When trigonal CsTiOF3 (P31m, trigonal) is calculated with r²SCAN, the V/N is 17.3 Å³ per atom.
We ran r²SCAN on K4Al3Si3O12Cl (P-43n) and found that its V/N is 17.4 Å³ per atom.
We ran r²SCAN on P4O9 (Pm) and found that its V/N is 12.3 Å³ per atom.
When tetragonal AcPdSi3 (I4mm, tetragonal) is calculated with r²SCAN, the V/N is 19.3 Å³ per atom.
We ran r²SCAN on U3Ir (C2) and found that its V/N is 21.0 Å³ per atom.
When tetragonal CuSi2BAs4 (I-4, tetragonal) is calculated with r²SCAN, the V/N is 18.6 Å³ per atom.
We ran HSE on monoclinic Li14Cd4O9 (C2/m, monoclinic) and found that its V/N is 10.8 Å³ per atom.
When rhombohedral SrPd2Ga (R-3m, rhombohedral) is calculated with GGA-PBEsol, the V/N is 21.4 Å³ per atom.
When cubic CsSiI3 (Pm-3m, cubic) is calculated with r2SCAN+rVV10, the V/N is 38.6 Å³ per atom.
We ran r²SCAN on tetragonal Ca8Sb4H2O (I4/mmm, tetragonal) and found that its V/N is 24.2 Å³ per atom.
We ran r²SCAN on tetragonal BiNiSe2 (P4/nmm, tetragonal) and found that its V/N is 24.5 Å³ per atom.
We ran optB86b-vdW on ThH2Br2 (P-4m2) and found that its V/N is 23.3 Å³ per atom.
When LiAu3 (Pm-3m) is calculated with r²SCAN, the V/N is 16.3 Å³ per atom. In the lab, it shows a volume of 15.68 Å³/atom (diffraction).
When cubic CuScTe2 (Fd-3m, cubic) is calculated with HSE, the V/N is 28.3 Å³ per atom.
When tetragonal Li2Cu3Be (P4/mmm, tetragonal) is calculated with r²SCAN, the V/N is 11.6 Å³ per atom.
When rhombohedral CeYbN2 (R-3m, rhombohedral) is calculated with r²SCAN, the V/N is 15.1 Å³ per atom.
We ran r²SCAN on tetragonal YScCo4Si4 (P4/mmm, tetragonal) and found that its V/N is 13.9 Å³ per atom.
When tetragonal HfW2N (I4/mmm, tetragonal) is calculated with r²SCAN, the V/N is 13.8 Å³ per atom.
We ran r²SCAN on orthorhombic Pd3Pt5P (Cmcm, orthorhombic) (no spin) and found that its V/N is 15.0 Å³ per atom.
We ran optB86b-vdW on ZnIn2Se3S (Amm2) and found that its V/N is 26.9 Å³ per atom.
We ran HSE on Li3CaNbO5 (P1) and found that its V/N is 11.1 Å³ per atom.
We ran r²SCAN on cubic LiPt (Pm-3m, cubic) and found that its V/N is 12.5 Å³ per atom. Experiment gives LiPt (P-6m2) a volume of 13.62 Å³/atom (diffraction).
When trigonal Pt2AuH (P3m1, trigonal) is calculated with r²SCAN, the V/N is 13.0 Å³ per atom.
We ran r²SCAN on MgTeO4 (P21/c) and found that its V/N is 11.2 Å³ per atom.
When rhombohedral GdCoOsH6 (R3m, rhombohedral) is calculated with r²SCAN, the V/N is 9.2 Å³ per atom.
We ran r²SCAN on Mg4Pt5ZnGe5 (I-4) and found that its V/N is 18.1 Å³ per atom.
We ran r²SCAN on tetragonal BaHfN2 (P4/nmm, tetragonal) and found that its V/N is 17.9 Å³ per atom.
When LuNiAs (P-62m) is calculated with r²SCAN, the V/N is 16.5 Å³ per atom.
When rhombohedral ordered InSe0.5S0.5 (R-3m, rhombohedral) is calculated with r²SCAN, the V/N is 23.7 Å³ per atom.
We ran r²SCAN on orthorhombic Sc3As2S (Immm, orthorhombic) and found that its V/N is 19.6 Å³ per atom.
When tetragonal cadmium telluromolybdate (P-421m, tetragonal) is calculated with r2SCAN+rVV10, the V/N is 13.8 Å³ per atom. In the lab, it shows a volume of 14.05 Å³/atom (diffraction).
When trigonal Ra3Ga3NbSi2O14 (P321, trigonal) is calculated with r²SCAN, the V/N is 14.8 Å³ per atom.